| Compound | Space group | System | Theory | Remark | Result | experimental value |
|---|---|---|---|---|---|---|
| alpha-zinc phosphide | - | - | DFT-PBEsol | - | atomic volume 17.9 Å3/atom | volume 18.59 Å³/atom (diffraction) |
| anti-Ruddlesden-Popper Ca4Sb2O | I4/mmm | +1.6% biaxial strain in the (001) plane, other dimensions held | DFT-PBEsol | - | electron effective mass 0.22 m_0 | - |
| Ge2 Ni3 Pt1 Si2 | #6 | - | DFT-PBE | - | calculated energy gap 0.00 eV | - |
| La2 O6 Sn1 Ti1 | #148 | - | DFT-r2SCAN | - | atomic volume 14.4 Å3/atom | - |
| K5 Na1 Te3 | #189 | - | DFT-r2SCAN | doubtful: it includes the strain energy of another functional's geometry | E_f -1.04 eV atom⁻¹ | - |
| Pt5NiGe2Si2 | Cm | -2% biaxial strain in the (001) plane | DFT-PBEsol | - | DOS at the Fermi level 0.342 states/eV per atom | - |
| Ga2 In1 N3 | #156 | - | DFT-PBEsol | - | c33 345.9 GPa; c44 65.87 GPa; Hill-averaged Poisson ratio 0.291; calculated Vickers hardness (empirical relation) 11.97 GPa; longitudinal sound velocity vl (polycrystalline) 6.458 km s⁻¹; vt (polycrystal) 3.505 km s⁻¹ | - |
| Na2 O6 Sn1 W1 | #148 | biaxially strained by -1.5% in the (0001) plane | DFT-PBEsol | - | strain energy 5.010 meV atom⁻¹; mean biaxial stress (tension positive) -4.374 GPa | - |
| BaCuTiO4 | I4mm | - | DFT-PBEsol | - | atomic volume 12.5 Å3/atom | - |
| Co3 Ir1 | #221 | - | DFT-r2SCAN | doubtful | atomic volume 12.1 Å3/atom | - |
| cubic SrTiO3 | Pm-3m | +2% uniaxial strain along [110] | PW91 | - | atomic volume 12.4 Å3/atom | unstrained SrTiO3 (Pm-3m): volume 11.85 Å³/atom (diffraction) |
| niobium pentoxide | #59 | - | DFT-PBE | - | ΔE (vs. Cmmm phase) -20.47 meV atom⁻¹ | - |
| Al1 Bi1 O3 | #140 | - | DFT-PBEsol | - | electron effective mass 0.21 m_0 | - |
| ordered Ba0.5Sr0.5HfO3 | #123 | biaxially strained by +1% in the (001) plane | DFT-PBE | doubtful | directional harmonic mean hole mass ⟨1/mh*⟩⁻¹ 1.286 m_0; strain energy 3.108 meV atom⁻¹ | - |
| ordered Si0.5Ge0.5 | #44 | biaxially strained by -0.5% in the (010) plane | PET-OMAD-S (machine-learned potential) | - | strain energy 0.551 meV atom⁻¹; mean biaxial stress (tension positive) -0.825 GPa | - |
| HfZr2TiO8 | C222 | -1% biaxial strain in the (001) plane | PET-OMat-S (machine-learned potential) | - | atomic volume 13.6 Å3/atom | - |
| Li1 O1 Te1 Y1 | #156 | - | DFT-r2SCAN | - | calculated energy gap 0.56 eV | - |
| Cd1 Cl8 Li6 | #225 | - | MACE-MPA-0 (machine-learned potential) | - | isotropic shear modulus μ (Hill approximation) 17.86 GPa; VRH Young's modulus 45.15 GPa; c11 49.64 GPa; c12 23.07 GPa; c44 21.77 GPa; Hill-averaged Poisson ratio 0.264 | - |
| ordered Sc0.25In0.75N | #221 | - | PBE+D2 | - | calculated min. direct gap 0.823 eV | - |
| lithium tantalate | #167 | uniaxial strain ε = -0.75% along [1-100] | PW91 | - | strain energy 0.431 meV atom⁻¹; uniaxial stress (tension positive) -1.718 GPa | - |
| TiSiO4 | F-43m | - | DFT-PBE | - | calculated density 1.859 g/cc; average nearest-neighbour interatomic distance 1.660 Å; unit-cell edge length a 7.937 Å; Ti-site bond length averaged over the 4 nearest neighbours 1.806 Å | - |
| ordered AlSe0.25S0.75 | #156 | - | r²SCAN+D3(BJ) | doubtful: it includes the strain energy of another functional's geometry | E_f -0.99 eV atom⁻¹ | - |
| calcite (calcium carbonate) | - | biaxially strained by +0.8% in the (0001) plane | DFT-PBE | doubtful | electron effective mass 1.89 m_0 | - |
| ordered In0.75Ga0.25Sb | #38 | under 6 GPa | DFT-PBE | - | atomic volume 31.0 Å3/atom | - |